Simulation summary

BLYP predicts that ZrW₃C₂ (space group No. 194) (remark: doubtful: it includes the strain energy of another functional's geometry) has a formation energy of 0.1 eV per atom.

DFT-PBE gives PdNi3 (space group Cmmm) (remark: without LO-TO splitting) a highest zone-center phonon of 280 cm⁻¹.

DFT-r2SCAN gives HfTiV₂Se₈ (space group No. 35) a density of states within about 0.4 eV of the Fermi level of 0.490 states/eV per atom, a spin polarisation near the Fermi level of 73.31 % and a largest spin moment on one atom of 1.720 μB.

AM05 predicts that cubic spinel CuRh₂O₄ (+0.75% [110] uniaxial strain) has a largest spin moment on one atom of 0.139 μB. Measurements on unstrained CuRh2O4 (tetragonally distorted spinel, I41/amd) find an ordered moment of 0.56 μB (powder, for Cu, 4 K, neutron scattering).